Calculations on Ge2SeS3 (C2) with PBEsol yield a calculated density of 3.651 g/cm³, an avg. NN distance r_NN of 2.254 Å, an a-axis length of 10.66 Å, a unit cell dimension b of 5.589 Å, a c of 5.700 Å and an angle β between the conventional lattice vectors a and c of 120.9 degrees.

Calculations on monoclinic Pb₂S₂SeSn(010) surface (Cm, No. 8) (4.3 Å thick film) with PBE0@PBE yield a calculated band-gap energy of 2.7 eV.

With PBEsol, we obtain for Mo on the Ta site in hexagonal NbP₂Ta (P6̄m2, No. 187) (substitution level 1/9) an a-axis length of 3.283 Å, a c of 6.619 Å, a ⟨d_NN⟩ (dopant site, 6-fold coordination) of 2.491 Å and a ΔV/V (per-atom volumes) of -0.462 %.

With LDA, we obtain for trigonal SeSnTe (P3m1, No. 156) a density of states within about 0.2 eV of the Fermi energy of 0.527 states/eV per atom and an average Fermi velocity of 7.482 10⁵ m/s.

Calculations on C substituting for N (site 4 of 4) in Hf3Zr3N4O6 (Cm) (12.5% C) with PBE yield an a-axis length of 10.58 Å, a unit cell dimension b of 4.083 Å, a c of 10.63 Å, a ⟨d_NN⟩ (dopant site, 4-fold coordination) of 2.180 Å and a ΔV/V (per-atom volumes) of 0.621 %.

With PBEsol, we obtain for the (010) surface of MnFe2Co2 (Imm2) (3.5 Å film) a density of states within about 0.2 eV of the Fermi energy of 1.269 states/eV per atom, a spin polarization near the Fermi level of -56.59 % and a highest spin moment of any atom of 3.075 Bohr magnetons.

Calculations on rhombohedral zinc silicon nitride(112̄0) surface (R3̄m, No. 166) (8.5 Å thick film) with PBE yield a specific surface energy of 1.3 J m-2.

Calculations on La on the Zr site in anatase-type zirconium oxide (substitution level 1/18) with PBEsol yield a substitution energy of 3.8 eV.

When CuInS2 (I-42d) is measured, the ionisation energy is 5.05 eV. Calculations on chalcopyrite copper indium sulfide(110) surface (I4̄2d, No. 122) (7.9 Å thick film) with PBE yield an ionization potential (IP) of 5.1 eV.

In experiments on BaSeO3 (P21/m), the formation enthalpy is -1041 kJ/mol. With MACE-MPA-0+D3(BJ) (machine-learned potential), we obtain for BaSeO3 (P21/m) a ΔE_f of -2.1 eV atom⁻¹.

With PBE, we obtain for P on the O site in cubic Na₃O₃Sb (I4̄3m, No. 217) (substitution level 1/12) (remark: doubtful: it includes the strain energy of another functional's geometry) a substitution energy of 5.1 eV.

Calculations on trigonal Al₂AsP(112̄0) surface (P3m1, No. 156) (7.8 Å thick film) with PBE+D4 yield an electron affinity (EA) of 3.9 eV.

Calculations on rhombohedral CoMnS₂ (R3̄m, No. 166) with PBEsol yield an average volume per atom of 14 Å3/atom.

With PBE, we obtain for Ga on the Ge site in trigonal C₃GeSi₃Sn (P3m1, No. 156) (substitution level 1/4) an a-axis length of 3.367 Å, a c of 11.61 Å, a ⟨d_NN⟩ (dopant site, 4-fold coordination) of 2.324 Å and a ΔV/V (per-atom volumes) of -0.577 %.

In experiments on GaTe (P63/mmc), the smallest direct gap is 1.45 eV (film, optical transmission). Calculations on a sheet of GaTe (R3m) (3 layers) with r2SCAN+D3(BJ) yield a calculated smallest direct gap of 1.405 eV.

With PBEsol, we obtain for monoclinic AsGaIn₄P₄(010) surface (Cm, No. 8) (6.2 Å thick film) an ionization potential (IP) of 5.2 eV.

With PBE, we obtain for neutral In on the P site (next to 1 Ga and 3 In) in monoclinic GaIn₄P₂Sb₃ (Cm, No. 8) (30-atom simulation cell) a calculated HOMO-LUMO energy gap ΔE_HL of 0.000 eV.

Calculations on a sheet of HfPtS2Se2 (Pm) (2 layers) with r2SCAN+D3(BJ) (remark: doubtful) yield an ionization potential (IP) of 5.4 eV.

With LDA, we obtain for tetragonal CsK₃(110) surface (P4/mmm, No. 123) (11.3 Å thick film) (remark: doubtful) a density of states within about 0.2 eV of the Fermi energy of 0.655 states/eV per atom.

Calculations on Sn5Ge11 (Pmm2) with r2SCAN yield a density of states within about 0.4 eV of the Fermi energy of 0.040 states/eV per atom.

With PBE, we obtain for TiTaCN (R3m) a density of states within about 0.4 eV of the Fermi energy of 0.338 states/eV per atom.

With PBEsol, we obtain for La substituting for Th in ThSbTe (P4/nmm) (1 in 8) a density of states within about 0.4 eV of the Fermi energy of 0.480 states/eV per atom.

Calculations on the (111) face of ferrite (iron) (8.2 Å thick film) with LDA yield a density of states within about 0.2 eV of the Fermi energy of 1.181 states/eV per atom, a spin polarization near the Fermi level of 7.76 % and a highest spin moment of any atom of 2.924 Bohr magnetons.

With PBE+D3(BJ), we obtain for rhombohedral GaInSeTe (R3m, No. 160) an a-axis length of 4.042 Å, a c of 24.76 Å, a calculated density of 5.561 g/cm³, an avg. NN distance r_NN of 2.635 Å and an average interlayer spacing of 8.252 Å.